Calculated properties

r2SCAN predicts that NiS4W [P2/c, no. 13] has a volume of 16.6 Å³/atom.
r2SCAN predicts that InN4Sc3 [Pm-3m, no. 221] (at 1.5 GPa) has a volume of 11.7 Å³/atom.
HSE06 predicts that OsV2 [P-3m1, no. 164] has a volume of 13.2 Å³/atom.
PET-OMAD-S (machine-learned potential) gives As2GaIn3N2 [Amm2, no. 38] a volume of 20.0 Å³/atom.
PET-MAD-S 1.6 (machine-learned potential) predicts that Bi3O4Se2Y [Amm2, no. 38] (ε_biax = +1% in the (001) plane) has a volume of 18.6 Å³/atom.
WC gives L21 Cu2InZr a volume of 16.0 Å³/atom. In experiments on Cu2InZr (Fm-3m), the volume is 16.15 Å³/atom (diffraction).
SCAN0 gives InAl2NAs2 [P3m1] a volume of 19.6 Å³/atom.
vdW-DF-cx predicts that O (oxygen) [Cmcm, no. 63] (at 3 GPa) has a volume of 10.3 Å³/atom.
TM gives beta-tellurium trioxide a volume of 11.4 Å³/atom. In the lab, it shows a volume of 11.27 Å³/atom (diffraction).
r2SCAN gives AsBiO6Sr [P312, no. 149] a volume of 14.2 Å³/atom.
PET-OMAD-S+D3(BJ) (machine-learned potential) gives FNa3Te [Pm-3m, no. 221] a volume of 19.1 Å³/atom.
r2SCAN+SOC predicts that Be5MgS2Te4 [P3m1, no. 156] (ε_[0001] = -1.5%, uniaxial) has a volume of 21.2 Å³/atom.
r2SCAN gives C3Si2Ti [P3m1, no. 156] (at 15 GPa) a volume of 10.5 Å³/atom.
HSE06 predicts that AsO6SbSn [P312, no. 149] has a volume of 13.4 Å³/atom.
HSE06 predicts that Zr2Al [I4/mcm] has a volume of 21.0 Å³/atom.
PBEsol predicts that zinc-blende ZnTe (ε_[111] = -0.8%, uniaxial) has a volume of 27.8 Å³/atom. Measurements on unstrained ZnTe (F-43m) find a volume of 28.22 Å³/atom (diffraction).
r2SCAN predicts that Ag2GaInSe4 [I-4, no. 82] has a volume of 26.5 Å³/atom.
HSE06 gives Al2N5Sb3 [I-4m2, no. 119] a volume of 14.6 Å³/atom.
PBEsol gives Ga2Te3 (digallium tritelluride) [Cm, no. 8] a volume of 30.7 Å³/atom.
HSE06 gives Cs3As (caesium arsenide) [Fm-3m, no. 225] a volume of 44.1 Å³/atom. Experimentally, Cs3As (P63cm) has a volume of 46.77 Å³/atom (293 K, diffraction).
rVV10 gives 1T-vanadium diselenide [P-3m1, no. 164] (ε_[0001] = -1%, uniaxial) a volume of 20.7 Å³/atom.
PET-OMat-S (machine-learned potential) predicts that Nb4ZnGeC2 [P-6m2] has a volume of 14.7 Å³/atom.
PBEsol gives CaCu2Sn2 [C2/m, no. 12] a volume of 20.7 Å³/atom.
SevenNet-0 (machine-learned potential) gives Al2Hf6Pt [P-62m, no. 189] a volume of 20.4 Å³/atom.
PBEsol gives Cd6S2SeTe3 [P1, no. 1] a volume of 29.7 Å³/atom.
GFN1-xTB (tight binding) predicts that In5GaN6 [P31m] has a volume of 16.5 Å³/atom.
PBEsol gives IrMo2Rh [Pmm2, no. 25] a volume of 14.4 Å³/atom.
HSE06 gives Al2La6O [Fm-3m, no. 225] (ε_[110] = +1.5%, uniaxial) a volume of 29.4 Å³/atom.
HSE06 gives CsRbTe2 [Pmc21, no. 26] (ε_biax = +2% in the (001) plane) a volume of 45.3 Å³/atom.
r2SCAN+D3(BJ) predicts that AsSiTe2Ti2 [P-4m2, no. 115] has a volume of 20.7 Å³/atom.
PET-OMat-S (machine-learned potential) gives Y3Sb2Se [P-3m1] a volume of 27.9 Å³/atom.
PBEsol gives ClO3ScSr2 [P4/nmm, no. 129] (ε_[110] = +3%, uniaxial) a volume of 16.7 Å³/atom.